When Y2Ag2Se3S (No. 8) (at 2 GPa) is calculated with r2SCAN meta-GGA (remark: without LO-TO splitting), the highest Γ-point phonon frequency is 289 1/cm.
When P2Te5 (No. 43) is calculated with DFT (PBEsol) (remark: without LO-TO splitting), the highest Γ-point phonon frequency is 306 1/cm.
When Zr2RuPd (No. 225) is calculated with WC (remark: without LO-TO splitting), the highest Γ-point phonon frequency is 193 1/cm.
We ran DFT (PBEsol) on Sr2BiNbO6 (No. 148) (on the lattice of Ba2BiNbO6) (remark: without LO-TO splitting) and found that its highest Γ-point phonon frequency is 687 1/cm.
We ran HSE06 hybrid DFT on Mg2ScGe (No. 123) (remark: without LO-TO splitting) and found that its highest Γ-point phonon frequency is 311 1/cm.
We ran DFT (PBEsol) on CuIn2PSe2 (No. 119) (at 2 GPa) (remark: without LO-TO splitting) and found that its highest Γ-point phonon frequency is 323 1/cm.
We ran MACE-MPA-0 (machine-learned potential) on TiVC2 (No. 166) (remark: without LO-TO splitting) and found that its highest Γ-point phonon frequency is 707 1/cm.
We ran PET-OMat-S (machine-learned potential) on MnCoZn4 (No. 123) (remark: without LO-TO splitting) and found that its highest Γ-point phonon frequency is 236 1/cm.
We ran PET-OMat-S (machine-learned potential) on Mg3Rh2Ni (No. 65) (remark: without LO-TO splitting) and found that its highest Γ-point phonon frequency is 326 1/cm.
We ran r2SCAN meta-GGA on Ta4CuNi2 (Cmmm) (remark: without LO-TO splitting) and found that its highest Γ-point phonon frequency is 320 1/cm.
We ran HSEsol on CaZr2TeO8 (No. 65) (+3% biaxial strain in the (001) plane) (remark: without LO-TO splitting) and found that its highest Γ-point phonon frequency is 770 1/cm.
We ran DFT (PBEsol) on BaTe3 (No. 113) (remark: without LO-TO splitting) and found that its highest Γ-point phonon frequency is 148 1/cm.
When GeSbTe3 (No. 11) (at 2 GPa) is calculated with r²SCAN+rVV10 (remark: without LO-TO splitting), the highest Γ-point phonon frequency is 193 1/cm.
We ran HSE06 hybrid DFT on fct FePt (+1% uniaxial strain along [100]) (remark: without LO-TO splitting) and found that its highest Γ-point phonon frequency is 239 1/cm.
When Au2MgSiS4 (No. 31) is calculated with PET-MAD-S 1.6 (machine-learned potential) (remark: without LO-TO splitting), the highest Γ-point phonon frequency is 517 1/cm.
When austenitic MnNi2Ga is calculated with r2SCAN meta-GGA (remark: without LO-TO splitting), the highest Γ-point phonon frequency is 264 1/cm.
We ran GFN1-xTB (tight binding) on ordered Si0.1Ge0.9 (No. 119) (+0.8% uniaxial strain along [110]) (remark: without LO-TO splitting) and found that its highest Γ-point phonon frequency is 308 1/cm.
We ran DFT (PBEsol) on ordered InP0.5Sb0.5 (No. 160) (remark: without LO-TO splitting) and found that its highest Γ-point phonon frequency is 305 1/cm.
When TiTaMo2 (No. 216) is calculated with DFT (PBEsol) (remark: without LO-TO splitting), the highest Γ-point phonon frequency is 270 1/cm.
We ran PET-OMat-S (machine-learned potential) on VFeF6 (R-3) (remark: without LO-TO splitting) and found that its highest Γ-point phonon frequency is 602 1/cm.
We ran HSE06 hybrid DFT on InZn5 (No. 123) (remark: without LO-TO splitting) and found that its highest Γ-point phonon frequency is 158 1/cm.
When ordered HfS1.75Te0.25 (No. 6) is calculated with rVV10 (remark: without LO-TO splitting), the highest Γ-point phonon frequency is 318 1/cm.
We ran r2SCAN meta-GGA on Cs2CdHgSb2 (P-6m2) (remark: without LO-TO splitting) and found that its highest Γ-point phonon frequency is 155 1/cm.
We ran r2SCAN meta-GGA on TaPt2 (Immm) (at 6 GPa) (remark: without LO-TO splitting) and found that its highest Γ-point phonon frequency is 179 1/cm.
We ran DFT (PBEsol) on Cs2CaCdSb2 (No. 115) (remark: without LO-TO splitting) and found that its highest Γ-point phonon frequency is 201 1/cm.
When Ac2SeSBr2 (No. 115) is calculated with DFT (PBEsol) (remark: without LO-TO splitting), the highest Γ-point phonon frequency is 212 1/cm.
When rock-salt InP is calculated with GFN1-xTB (tight binding) (remark: without LO-TO splitting), the highest Γ-point phonon frequency is 237 1/cm. When InP (zinc blende, F-43m) is measured, the highest zone-centre phonon is 302 cm⁻¹ (confocal micro-Raman).
When Ba2TiSnO6 (Fm-3m) is calculated with MACE-MPA-0 (machine-learned potential) (remark: without LO-TO splitting), the highest Γ-point phonon frequency is 710 1/cm.
We ran r2SCAN meta-GGA on SrRhF6 (No. 148) (remark: without LO-TO splitting) and found that its highest Γ-point phonon frequency is 600 1/cm.
When MgScAu2Si2 (No. 187) is calculated with vdW-DF-cx (remark: without LO-TO splitting), the highest Γ-point phonon frequency is 345 1/cm.
We ran PET-OMAD-S (machine-learned potential) on Sn8SSe6Te (No. 65) (remark: without LO-TO splitting) and found that its highest Γ-point phonon frequency is 159 1/cm.
When PbSi2CGe2 (Imm2) (on the lattice of SnSi2CGe2) is calculated with PET-MAD-S 1.6 (machine-learned potential) (remark: without LO-TO splitting), the highest Γ-point phonon frequency is 552 1/cm.